First-principles data

Compound, Symmetry, Functional, Volume [Å³ per atom], observed
antifluorite dilithium selenide, Fm-3m, MS2, 18, volume 18.05 Å³/atom (diffraction)